Computed values

We ran DFT-r2SCAN on CaAl2Si2-type BaMg2As2 in P-3m1 and found that its formation energy is -1.15 eV per atom.
We ran DFT-r2SCAN on Be2Zn7As6 in P2_1 and found that its elastic shear modulus is 38 GPa and its E-modulus is 97 GPa.
We ran DFT-r2SCAN on the (111) surface of TiCr2SiB4 in Pmmm and found that its WF is 4.68 eV.
We ran DFT-HSE06 on Cu2BeSnTe4 in I-4 and found that its calculated Eg^dir is 0.99 eV.
When NbC7 in P-43m is calculated with DFT-r2SCAN, the formation energy is 1.39 eV per atom.
We ran DFT-HSE06 on AgInTeSe in I2_12_12_1 and found that its calculated bandgap is 0.92 eV.
When PtGeTe in P2_13 is calculated with r2SCAN+rVV10, the elastic shear modulus is 76 GPa and the E-modulus is 191 GPa.
When Sn6SiO8 in F-43m is calculated with G0W0 from r2SCAN, the calculated G0W0 band gap used for the scissor correction of the spectrum is 2.87 eV and the bandgap calculated with G0W0 is 2.87 eV.
When MgCd4Te5 in I-4m2 is calculated with perturbation theory (r2SCAN), the AMSET input high-frequency relative permittivity is 6.9.
When BeHfSiO5 in P1 is calculated with DFT-r2SCAN, the elastic shear modulus is 42 GPa and the E-modulus is 106 GPa.
We ran r2SCAN+rVV10 on SbAs in Pnma and found that its formation energy is 0.00 eV per atom.
We ran DFT-r2SCAN on LiTaO2 in R3m and found that its net magnetization is 0.00 Bohr magnetons per atom.
When Sb2Te3 in Pnma is calculated with r2SCAN+rVV10, the compression modulus is 24 GPa. Measurements on Sb2Te3 (R-3m) find a bulk modulus of 40 GPa (equation of state with B' = 4.0).
We ran r2SCAN+rVV10 on Al2CO (111) in I-42d (remark: may be polar) and found that its specific surface energy is 2.53 J m-2.
We ran a model fitted to full electron-phonon transport (PBEsol, on bands fitted to HSE06's) on MgSb in Pbca (carriers: electrons) and found that its n-type PF_max (averaged over directions, model fitted to full electron-phonon matrix elements) is 25 μW/(cm K²).
We ran DFT-r2SCAN on olivine Fe2GeS4 and found that its crystal density is 3.96 g/cm^3, its E_compound − E_competing phases is 42 meV atom⁻¹ and its E_coh is 4.03 eV per atom.
When TiSnF6 (02-1) in P1 is calculated with DFT-r2SCAN (remark: perhaps lowered by a distortion), the specific surface energy is 0.16 J m-2.
When CuInTe2 in I-42d (temperature: 300) is calculated with Boltzmann equation in PET-MAD, on a structure that the potential relaxed and DFT didn't, the Tr(κL)/3 at 300 K (BTE, ML interatomic potential) is 8.52 W/m-K, the lattice thermal conductivity along the most conductive direction at 300 K from the Boltzmann transport equation with a machine-learned potential is 8.66 W/m-K, the MLIP-BTE phonon thermal conductivity at 300 K, minimised over all directions is 8.26 W/m-K, the κph anisotropy ratio (max/min, 300 K, MLFF + BTE) is 1.05, the κL,avg (300 K, isotopically pure, BTE, MLIP) is 8.64 W/m-K and the MLIP-predicted mean relative line width of the phonon modes at 300 K from the Peierls-Boltzmann equation is 1.37 %. Experimentally, it has a thermal conductivity of 6.12 W/(m K) (polycrystal, 295 K, laser flash).
When Mn2GeO4 in Pbam is calculated with r2SCAN+U, the compression modulus is 183 GPa. Measurements on Mn2GeO4 (olivine, Pnma) find a bulk modulus of 123 GPa (powder, 300 K, high-pressure synchrotron x-ray diffraction).
When Rb3AsTe3 (010) in C2/c is calculated with r2SCAN+rVV10, the specific surface energy is 0.25 J m-2.
When BeAlAsTe in P3m1 is calculated with QSGW, the minimum direct band gap (QSGW) is 3.23 eV.
We ran DFT-HSE06 on MgAl14O18(NO3)2(OH)6 in R-3 and found that its calculated Eg^dir is 2.85 eV.
We ran DFT-PBEsol on NbRuB2 in Pmc2_1 and found that its compression modulus is 285 GPa.
When Mg3Al4N6 in P-3m1 is calculated with DFT-r2SCAN, the net magnetization is 0.00 Bohr magnetons per atom.